Calculated properties

Calculations on wolframite-type NiMoO4 with r2SCAN+U yield a mean atomic volume of 10.6 Å3/atom.
Calculations on Lu2AgAuTe4 [P21] with DFT-HSE06 yield a computed energy band gap of 1.56 eV.
Calculations on Ba2Fe2O5 [R-3m] with r2SCAN+U yield a density ρ of 5.16 g/cm³.
Calculations on AgZnF3 [P4/mmm] with r2SCAN+U yield a computed energy band gap of 1.56 eV.
With DFT-r2SCAN, we obtain for RbInSn [P4/nmm] a total magnetic moment per atom of 0.00 μB/atom.
When LiAuF4 (C2/c) is measured, the volume is 12.22 Å³/atom (diffraction). Calculations on LiAuF4 [C2/m] with DFT-HSE06 yield a mean atomic volume of 13.5 Å3/atom.
Calculations on Rb3MnO4 [Cmc21] with DFT-PBE yield a density ρ of 3.70 g/cm³ and a cohesive energy of 4.02 eV per atom.
Calculations on K2HgCoO4 [C2] with r2SCAN+U yield a formation energy of -1.13 eV per atom.
With DFT-r2SCAN, we obtain for TlMnRhSe3 [R3m] a computed energy band gap of 0.61 eV.
With DFT-r2SCAN, we obtain for CdZnNCl [Pnma] a density ρ of 4.71 g/cm³, a signed distance to the hull of all other phases (positive above) of 76 meV per atom and a cohesive energy of 2.66 eV per atom.
Calculations on K2UTcO6 [P-6m2] with DFT-r2SCAN yield a density ρ of 5.51 g/cm³, a signed distance to the hull of all other phases (positive above) of 101 meV per atom and a cohesive energy of 5.47 eV per atom.
With r2SCAN+rVV10, we obtain for TlTaS3 [Pnma] a bulk modulus B_0 of 40 GPa.
In the lab, MgTe (P63mc) shows a volume of 33.00 Å³/atom (diffraction). Calculations on wurtzite MgTe [P63mc] with r2SCANh yield a mean atomic volume of 33.6 Å3/atom.
With DFT-r2SCAN, we obtain for G-phase Hf6Co16Si7 a formation energy of -0.61 eV per atom.
Experiment gives Cu(OH)F (P21/c) a volume of 9.87 Å³/atom (diffraction). With DFT-r2SCAN, we obtain for Cu(OH)F [P21/c] a mean atomic volume of 9.8 Å3/atom.
With DFT-r2SCAN, we obtain for NaMnIO6 [R-3] a formation energy of -1.19 eV per atom.
With DFT-r2SCAN, we obtain for Fe5Co8Ge3 [Pm-3m] a total magnetic moment per atom of 1.74 μB/atom.
Calculations on MoSCl [P21/m] with r2SCAN+rVV10 yield a computed smallest direct gap of 1.04 eV.
With DFT-PBE, we obtain for CoRh2Te4 [Fd-3m] a highest magnetic moment on any atom of 0.59 Bohr magnetons, a saturation magnetisation μ_0M_s of 0.05 T, an unsigned degree of spin polarisation at E_F of 49 % and an energy advantage of parallel spin alignment over the best alternative arrangement of 4 meV per magnetic atom.
Experiment gives Ni2MnSn (Fm-3m) a formation enthalpy of -118.8 kJ/mol, or -0.3078 eV/atom (298 K, direct reaction calorimetry). With r2SCAN+rVV10, we obtain for Heusler Ni2MnSn [Fm-3m] a formation energy of -0.27 eV per atom.
Experimentally, GeTe (R3m) has an optical gap of 0.5 eV. With QSGW with the vertex, we obtain for rhombohedral GeTe a fundamental gap from vertex-corrected quasiparticle self-consistent GW of 0.76 eV and an E_g^dir (QSGW + vertex) of 1.01 eV.
With the RPA on formation and cohesion (on PBEsol's orbitals), we obtain for Sc3SbSe6 [C2/m] a random-phase-approximation (RPA) formation energy of -1.44 eV per atom and a cohesive energy E_coh from ACFDT-RPA of 4.18 eV per atom.
With r2SCAN+rVV10, we obtain for In3GaBr4 [Pm] a mean atomic volume of 30.1 Å3/atom.
Experiment gives CoO (Fm-3m) a volume of 9.68 Å³/atom (diffraction). With DFT-PBE, we obtain for zinc-blende CoO a mean atomic volume of 11.3 Å3/atom.